NdNiGa2 (Cmmm): theory against experiment

### Volume
| source | value | notes |
|---|---|---|
| BEEF-vdW | 19.53 Å³/atom | calculated |
| PBE | 19.29 Å³/atom | calculated |
| r2SCAN+rVV10 | 18.65 Å³/atom | calculated |
| r2SCAN | 18.87 Å³/atom | calculated |
| experiment | 19.02 Å³/atom | diffraction |